Simulation summary

## In5Ga2N5As2 (R3m), at 3 GPa
r2SCAN meta-GGA results
unit-cell edge length a: 3.602 Å
unit-cell edge length c: 63.36 Å
ρ: 6.532 g/cm^3
average nearest-neighbor distance ⟨dNN⟩: 2.126 Å
mean N-site bond distance (CN = 4): 2.146 Å

## Pd4CuAuSn4 (C2/m)
HSE06 hybrid DFT results
atomic volume: 19.1 Å^3/atom

## RbCd4P2As (P4/mmm)
DFT (PBEsol) results
atomic volume: 25.2 Å^3/atom

## Ca2In4SO7 (R3m)
r²SCAN+D3(BJ)-ATM results
conduction-band effective mass: 0.29 m_e

## TaNb3VN5 (P3m1)
HSE06 hybrid DFT results
theoretical Eg: 0.00 eV

## KBaSrLa3Ca6 (I4mm)
DFT (PBEsol) results
bulk elastic modulus: 15 GPa

## MgCdZn2S4 (I-42m), -0.75% uniaxial strain along [110]
r2SCAN meta-GGA results
⟨ε⊥⟩: 0.229 %

## IrCuZnSn (I-4m2)
DFT (PBEsol) results
remark: without LO-TO splitting
highest-frequency Γ mode without LO–TO splitting: 197 cm⁻¹

## ordered Mg0.75Zn0.25O (Pmmm), at 8 GPa
DFT (PBEsol) results
remark: without LO-TO splitting
highest-frequency Γ mode without LO–TO splitting: 593 cm⁻¹

## ScSbSe3 (P2_1/m), +1% uniaxial strain along [100]
DD-RSH-CAM results
theoretical smallest direct gap: 1.557 eV

## Ti4AlSiN2 (P-6m2)
DFT (PBEsol) results
atomic volume: 12.4 Å^3/atom

## ZnSe (R3m), -1% biaxial strain in the (0001) plane
DFT (PBEsol) results
remark: without LO-TO splitting
highest-frequency Γ mode without LO–TO splitting: 238 cm⁻¹
experimental value: unstrained ZnSe (zincblende, F-43m): highest zone-centre phonon 207 cm⁻¹ (Raman scattering)

## perovskite CsCaCl3
MS-PBEl results
atomic volume: 33.9 Å^3/atom

## Y2Cl2I3Br (P1)
HSE06+D3 results
maximum zone-centre vibrational frequency of the computational cell: 257.8 cm⁻¹
YClBr2–YClI2 mixing energy (C2/m endmembers as reference): 1.527 meV per atom

## RuGe (P6/mmm)
HISS results
theoretical Eg: 0.00 eV
experimental value: RuGe (B20 cubic, P213): band gap 0.15 eV (ceramic, electrical resistivity)

## CaNi3Al2 (P6/mmm)
DFT-LDA results
remark: without LO-TO splitting
highest-frequency Γ mode without LO–TO splitting: 407 cm⁻¹